Computed values

When LaMnAsO in Cmcm, No. 63 is calculated with r2SCAN+rVV10, the net magnetic moment is 0.00 μB per atom.
We ran DFT (r2SCAN) on KFeS2 in I-4m2 and found that its formation energy is -0.97 eV per atom.
When K6BeMoO4F6 in R3m, No. 160 is calculated with DFT (r2SCAN), the net magnetic moment is 0.00 μB per atom.
When Mn4NCl5 in C2/c, No. 15 is calculated with r2SCAN+U, the net magnetic moment is 0.00 μB per atom.
When Lu3Zn2P3O2 in P3m1, No. 156 is calculated with DFT (r2SCAN), the strain at the best match to Si(111) that keeps its symmetry is 0.1 %, the smallest cell that fits Si(111) within 2% is 13 Å², the strain at the best simple match to Si(111) that keeps its symmetry is 0.1 % and the strain at the best simple match to Si(111) is 0.1 %.
We ran DFT (r2SCAN) on Pr2CBr in P63/mmc, No. 194 and found that its formation energy is -1.08 eV per atom.
When CsFe2AsS in I4mm, No. 107 is calculated with DFT (r2SCAN), the net magnetic moment is 0.00 μB per atom.
When BaFeN2 in I-42d, No. 122 is calculated with DFT (r2SCAN), the density is 6.07 g/cm³, the energy above competing phases is 131 meV/atom, the cohesive energy is 4.51 eV/atom and the states at Fermi level is 0.39 per eV per atom.
We ran DFT (r2SCAN) on NdMnSiF in P4/nmm, No. 129 and found that its strain at the best match to Fe(001) that keeps its symmetry is 2.0 %, its smallest cell that fits Fe(001) within 2% is 140 Å², its strain at the best simple match to Fe(001) that keeps its symmetry is 2.0 % and its strain at the best simple match to Fe(001) is 2.0 %.
When C15 ScNi2 (partner: Ru(0001)) is calculated with DFT (r2SCAN), the work of adhesion to Ru(0001) by r2SCAN is 3.79 J/m².
When Ba2TcO4 in I4/mmm, No. 139 is calculated with DFT (r2SCAN), the volume is 15.5 Å³ per atom.
We ran DFT (r2SCAN) on K3MoO4F in R3m, No. 160 and found that its net magnetic moment is 0.00 μB per atom.
We ran DFT (r2SCAN) on Mn2AsP in Pmmn, No. 59 and found that its volume is 15.9 Å³ per atom.
When MnFe6PtN2 in P4/mmm, No. 123 is calculated with DFT (r2SCAN), the formation energy is -0.20 eV per atom.
When SrZn(CO3)2 in P-421m is calculated with DFT (r2SCAN), the density is 3.40 g/cm³, the energy above competing phases is 58 meV/atom and the cohesive energy is 5.51 eV/atom.
When LiYMn2Si2 in P4mm, No. 99 is calculated with DFT (r2SCAN), the volume is 18.3 Å³ per atom.
We ran DFT (r2SCAN) on CaMn2Si2 in I4/mmm, No. 139 and found that its calculated band gap is 0.00 eV.
When LaMnSbO (P4/nmm) is measured, the ordered moment is 3.45 μB (for Mn, at about 2 K, by neutron diffraction, on a powder). When LaMnSbO in P4/nmm, No. 129 is calculated with DFT-PBE, the largest atomic moment is 3.61 μB, the magnetisation is 0.00 T and the lead of parallel spins over the best other order is -357 meV per magnetic atom.
When CrVO3 in P63/mmc, No. 194 is calculated with r2SCAN+U, the volume is 10.4 Å³ per atom.
When Ni2MnAl in Fm-3m, No. 225 is calculated with DFT-PBE, the density is 6.82 g/cm³, the energy above competing phases is 16 meV/atom, the cohesive energy is 4.60 eV/atom and the states at Fermi level is 0.65 per eV per atom.
We ran DFT (r2SCAN) on NdCr2AsO in I41/amd, No. 141 (remark: 4f moments left out) and found that its largest atomic moment is 2.85 μB, its magnetisation is 0.00 T, its size of the spin polarisation at Fermi level is 0.0 % and its lead of parallel spins over the best other order is -418 meV per magnetic atom.
We ran DFT (r2SCAN) on ThFe2Ge2 in I4/mmm, No. 139 (remark: the magnetic order is undecided) and found that its size of the spin polarisation at Fermi level is 0.0 %.
When K2MnTe2 in Ibam, No. 72 is calculated with DFT (r2SCAN), the net magnetic moment is 0.00 μB per atom.
We ran DFT (r2SCAN) on ScNi4B in P-6m2, No. 187 and found that its volume is 11.5 Å³ per atom.
In experiments on TiCo3 (Pm-3m), the volume is 11.80 Å³/atom (diffraction). When TiCo3 in Fm-3m, No. 225 is calculated with DFT (r2SCAN), the volume is 12.1 Å³ per atom.
We ran DFT (r2SCAN) on Li2ThO3 in C2/c, No. 15 and found that its formation energy is -2.90 eV per atom.
We ran DFT (r2SCAN) on Zn2NiCo2Se5 in P-4m2, No. 115 and found that its strain at the best match to Fe(001) that keeps its symmetry is 3.1 %, its smallest cell that fits Fe(001) within 2% is 140 Å² and its strain at the best simple match to Fe(001) is 3.1 %.
We ran DFT (r2SCAN) on Co5Si2 in R-3m, No. 166 and found that its strain at the best match to Si(111) that keeps its symmetry is 1.5 %, its smallest cell that fits Si(111) within 2% is 13 Å², its strain at the best simple match to Si(111) that keeps its symmetry is 1.5 % and its strain at the best simple match to Si(111) is 1.5 %.
We ran DFT (r2SCAN) on Mn6NiZnSn in P3m1, No. 156 and found that its formation energy is -0.08 eV per atom.
When CrO in P4/mmm, No. 123 is calculated with DFT (r2SCAN) (remark: the magnetic order is undecided), the net magnetic moment is 0.00 μB per atom.
When Ba3Fe2O5Br2 in I4/mmm, No. 139 is calculated with DFT (r2SCAN), the largest atomic moment is 3.60 μB, the magnetisation is 0.00 T and the lead of parallel spins over the best other order is -349 meV per magnetic atom.
We ran DFT (r2SCAN) on Li2SrF4 in I422, No. 97 and found that its net magnetic moment is 0.00 μB per atom.